Simulation summary

| Crystal | Symmetry | System | measured | Functional | Remark | Result |
|---|---|---|---|---|---|---|
| tetragonal SiGe₃O₈ | P4̄ | -2.4% biaxial strain in the (001) plane | - | r2SCAN50 | - | theoretical band-gap energy 10.1 eV |
| ZnAl3 | P-6m2 | - | - | PBEsol | - | C13 52.81 GPa; C33 126.8 GPa; C44 10.25 GPa; free-carrier plasma energy averaged over all directions 10.73 eV; Drude ħω_p (ab-plane component) 10.73 eV; c-axis unscreened plasma energy 10.74 eV |
| rhombohedral InGaPSb | R3m | - | - | WC | - | density of states within about 0.2 eV of the Fermi energy 0.075 states/eV per atom |
| orthorhombic AlBN₂ | Pmn2₁ | at 4 GPa | - | PET-OMat-S (machine-learned potential) | - | volume per atom 8 Å³/atom |
| Nb3W4Mo | P4/mmm | - | - | HSE06 | - | density of states within about 0.2 eV of the Fermi energy 0.413 states/eV per atom |
| tetragonal V₂Ru₃ | I4/mmm | - | - | r2SCAN | - | density of states within about 0.2 eV of the Fermi energy 0.775 states/eV per atom |
| ZnCdSn3O8 | Cm | - | - | PBEsol+D3(BJ) | - | volume per atom 13 Å³/atom |
| tetragonal YZnNiSn₂ | I4̄m2 | - | - | PBEsol | - | minimum optical phonon frequency ω_min at the Γ point (imaginary modes negative) -54.17 1/cm |
| Cs2PdH6 | Fm-3m | - | - | r2SCAN+D3(BJ)-ATM | without LO-TO splitting | highest optical phonon frequency at Γ 1965 1/cm |
| monoclinic Ag₅Sn | P2/m | - | - | SCAN+rVV10 | - | theoretical band-gap energy 0.0 eV |
| hexagonal Ti₄C₂AsP | P6̄m2 | - | - | PET-OMAD-S (machine-learned potential) | - | Hill shear modulus 107.8 GPa; aggregate Young's modulus Y (VRH) 268.9 GPa; C11 269.6 GPa; C12 111.1 GPa; C13 131.6 GPa; C33 319.6 GPa |
| stannite Cu₂HgGeS₄ | - | +0.5% biaxial strain in the (110) plane | unstrained Cu2HgGeS4 (stannite, I-42m): density = 5.53 g/cm³ (300 K, X-ray); unstrained Cu2HgGeS4 (I-42m): a = 5.49 Å | r2SCAN | - | a 5.510 Å; c-axis lattice parameter 10.55 Å; crystallographic density D_x 5.482 g cm⁻³; average distance from each atom to its closest neighbor 2.308 Å; smallest first-neighbour distance of mercury 2.570 Å; largest Hg–ligand distance in the first coordination shell 2.573 Å |
| Cd2HgZnSe3S | Pmm2 | +1.2% biaxial strain in the (001) plane | - | PET-MAD-S 1.6 (machine-learned potential) | - | energy relative to the unstrained structure 1.133 meV per atom; average in-plane normal stress (+ tensile, − compressive) 0.567 GPa |
| monoclinic LaAsS₂ | Cm | - | - | r2SCAN | - | conduction-band effective mass 0.56 m_0 |
| Ca2Zn3S4Se | I-4m2 | - | - | AM05 | - | formation energy per atom -1.1 eV atom⁻¹ |
| tetragonal CuZnAl₄ | I4₁/amd | - | - | PBEsol | - | C33 138.1 GPa; C44 65.28 GPa; Poisson's ratio from the Hill-averaged bulk and shear moduli 0.255; longitudinal wave speed c_L in a polycrystal 6.263 km s⁻¹; polycrystalline transverse sound velocity 3.591 km s⁻¹; θ_D from the mean sound velocity 467.6 K |
| wurtzite AlAs | - | - | AlAs (F-43m): volume = 22.67 Å³/atom (diffraction) | r2SCAN | - | volume per atom 23 Å³/atom |
| trigonal Si₇Ge₉ | P3m1 | +2.4% uniaxial strain along [0001], other dimensions held | - | WC | - | energy relative to the unstrained structure 6.847 meV per atom; uniaxial stress (+ tensile, − compressive) 4.189 GPa |
| Lu2O2Te | P-3m1 | +0.5% biaxial strain in the (10-10) plane | - | r2SCAN | - | energy relative to the unstrained structure 0.609 meV per atom; average in-plane normal stress (+ tensile, − compressive) 1.082 GPa |
| Ag2CdGeTe2Se2 | C2 | +0.75% biaxial strain in the (100) plane | - | PET-OMAD-S (machine-learned potential) | - | volume per atom 28 Å³/atom |
| orthorhombic Ti₃O | Cmmm | - | - | HSE06 | without LO-TO splitting | highest optical phonon frequency at Γ 618 1/cm |
| Cu2GeS2Se | Imm2 | - | - | r2SCAN | - | volume per atom 19 Å³/atom |
| Co8Al3C | P422 | on the lattice of W8Al3C | - | PET-OMat-S (machine-learned potential) | - | minimum optical phonon frequency ω_min at the Γ point (imaginary modes negative) -241.7 1/cm |
| orthorhombic Sr₂Ru₄Si₃Ge | Amm2 | at 2.5 GPa | - | r2SCAN | - | volume per atom 18 Å³/atom |